Calculated properties

compound  space group  system  measured  method  remark  result
orthorhombic InCuCoSb  Pmn2$_{1}$  -  -  DFT (LDA)  -  density of states within about 0.4 eV of the Fermi level 0.629 states/eV per atom
orthorhombic RuTiO$_{4}$  Cmmm  (100) surface, 6.5 Å thin film  -  DFT (PBEsol)  -  work function 5.75 eV
ilmenite TiCoO$_{3}$  -  -  formation enthalpy = -1207.5 kJ/mol (trigonal, 298 K)  PBE+rVV10L  doubtful: it includes the strain energy of another functional's geometry  formation energy -2.17 eV/atom
cubic ordered HgTe$_{0.75}$Se$_{0.25}$  P$\bar{4}$3m  -  -  DFT (LDA)  doubtful  shear modulus (Hill average) 12.48 GPa; Young's modulus (Hill average) 34.82 GPa; transverse speed of sound in a polycrystal 1.240 km/s; elastic Debye temperature 131.1 K
tetragonal TaHf$_{2}$Sr$_{3}$O$_{9}$  P4/mmm  N incorporated on the O sublattice (site 2 of 4), site fraction 1/18  -  DFT (PBEsol)  -  substitution energy 2.34 eV
ZrO$_{2}$  -  (001) thin film, thickness ≈ 8 Å  -  PBE+SOC  -  electron affinity 2.96 eV
monoclinic ordered In$_{0.5}$Ga$_{0.25}$Al$_{0.25}$Sb  Cm  -  -  SevenNet-l3i5+D3(BJ) (machine-learned potential)  -  shear modulus (Hill average) 14.55 GPa; Young's modulus (Hill average) 39.31 GPa; highest zone-centre vibration of the computed cell 290.4 cm⁻¹; energy of mixing from Ga3AlSb4 and In3AlSb4 in the Cm structure -0.173 meV/atom; Poisson's ratio (Hill average) 0.351; Vickers hardness (empirical estimate) 2.197 GPa
alpha-MnS  -  -  volume = 17.82 Å³/atom (diffraction)  SevenNet-l3i5 (machine-learned potential)  not the ground state  volume 16.8 Å³/atom
tetragonal CuAl  P4/mmm  (110) surface, 6.0 Å thin film  -  EAM (force field)  -  surface energy 1.26 J/m2
InAlGa3N5  P2/m  -  -  DFT (PBEsol)  -  density 7.123 g/cm³; mean distance to the nearest neighbour 2.115 Å; lattice constant a 5.236 Å; lattice constant b 3.022 Å; lattice constant c 12.53 Å; β of the conventional cell 98.02 °
InGaAlAs3  Imm2  (010) surface, 6.2 Å film  -  r²SCAN+D3(BJ)  -  ionization energy 5.21 eV
Pd  Fm-3m  (110) surface, 6.9 Å film  Pd (fcc, Fm-3m): mean surface energy = 2.1 J/m²  SevenNet-l3i5 (machine-learned potential)  -  surface energy 1.30 J/m2
trigonal Zn$_{2}$SrSb$_{2}$  P$\bar{3}$m1  (11$\bar{2}$0) surface, 9.0 Å thin film  -  DFT (r2SCAN)  doubtful: it includes the strain energy of another functional's geometry  surface energy 0.48 J/m2
tetragonal Al$_{4}$ZnCu  I422  -  -  DFT (PBEsol)  -  density of states within about 0.4 eV of the Fermi level 0.290 states/eV per atom
Al2Cu  P-3m1  Co substituting for Cu, 1 in 9  -  DFT (PBEsol)  doubtful  density of states within about 0.4 eV of the Fermi level 0.310 states/eV per atom
orthorhombic Al$_{4}$TaTi  Amm2  (010) surface, 5.8 Å thin film  -  DFT (LDA)  -  work function 4.51 eV
NbSe2  P63/mmc  sheet, 2 layers  -  rVV10  -  density of states within about 0.2 eV of the Fermi level 0.879 states/eV per atom
Y4Ta2Nb2O15N  P1  -  -  DFT (PBEsol)  -  lattice constant a 6.624 Å; lattice constant b 6.699 Å; lattice constant c 7.020 Å
trigonal SnMgP$_{2}$  P3m1  -  -  DFT (PBE)  -  lattice constant a 4.173 Å; lattice constant c 6.819 Å
orthorhombic ordered Ga$_{0.5}$Al$_{0.5}$As  Pmc2$_{1}$  neutral Al monovacancy, 32-atom host supercell, chemical potentials taken from the elemental phases  -  PET-OMat-S (machine-learned potential)  -  formation energy 3.65 eV
tetragonal CuI  P4/nmm  2D slab, layer count 2  -  r²SCAN+D3(BJ)  -  mean electron effective mass 0.29 m_e
Ga2AsSb  R3m  neutral H interstitial, 32-atom cell  -  DFT (LDA)  -  density of states within about 0.4 eV of the Fermi level 0.102 states/eV per atom
monoclinic ordered CdS$_{0.2}$Te$_{0.8}$  Cm  Bi incorporated on the Te sublattice (site 1 of 4), site fraction 1/12  -  PET-OMat-S+D3(BJ) (machine-learned potential)  -  substitution energy 1.78 eV
trigonal GaAl$_{2}$P$_{2}$As  P3m1  (11$\bar{2}$0) surface, 5.9 Å thin film  -  HSE06+D3(BJ)  -  calculated band gap 1.09 eV